Computed values

With PBE+D3(BJ), we obtain for Sb2Se3 (Pnma) (+2% biaxial strain in the (100) plane) a mean atomic volume of 27.0 Å3/atom. When unstrained Sb2Se3 (Pnma) is measured, the volume is 26.92 Å³/atom (diffraction).
With DFT (LDA), we obtain for alpha-pentatantalum trisilicide (I4/mcm) (+1% equibiaxial strain in (001)) a mean atomic volume of 15.6 Å3/atom. As measured, unstrained Ta5Si3 (I4/mcm) has a volume of 15.76 Å³/atom (diffraction).
With vdW-DF-C09, we obtain for potassium hexafluorobromate(V) (KBrF6) (R-3) a frequency of the lowest Γ-point optical mode (negative values denote imaginary frequencies) of 103.1 cm-1.
With rSCAN, we obtain for cubic barium metatitanate (Pm-3m) (-2.4% equibiaxial strain in (001)) a conduction-band effective mass of 0.61 m_0. As measured, unstrained BaTiO3 (phase not stated) has an electron mass of 10 m_e (smallest effective mass, slightly oxygen-deficient).
Calculations on T1-phase NaNbO3 (Cmcm) (-3% biaxial strain in the (001) plane) with DFT-PBEsol yield an elastic strain energy of 19.85 meV per atom and an average in-plane normal stress (+ tensile, − compressive) of -9.096 GPa.
With DFT-r2SCAN, we obtain for CaTl2Sn (P4/mmm) a crystal density of 8.494 g cm⁻³, an average nearest-neighbor distance of 3.359 Å, an a-axis lattice constant of 4.751 Å, a c lattice constant of 4.917 Å and a mean Tl-site bond distance (CN = 12) of 3.399 Å.
With DFT-PBE, we obtain for Ba3Pb3V4S16 (C2/m) a conduction-band effective mass of 1.01 m_0.
Calculations on TaNbCN (R3m) (+6.75% [1-100]/[0001] shear strain) with DFT-PBE yield a density of states N(E) averaged over approximately EF ± 0.2 eV of 0.300 states/eV per atom, an average band velocity magnitude at EF of 7.465 10⁵ m/s, an elastic strain energy of 28.70 meV per atom and a shearing stress of 12.42 GPa.
Calculations on Cs2CuAlI6 (Fm-3m) with r2SCAN+SOC (remark: doubtful) yield a density of states N(E) averaged over approximately EF ± 0.2 eV of 0.071 states/eV per atom.
Calculations on HfCo4Cd8 (I4/mmm) with DFT-PBE yield a mean atomic volume of 18.0 Å3/atom.
With DFT-PBE, we obtain for Be3Zn3S4Se2 (Cm) a conduction-band effective mass of 0.22 m_0.
With DFT-r2SCAN, we obtain for NbTiS4 (P-6m2) a calculated band-gap energy of 0.00 eV.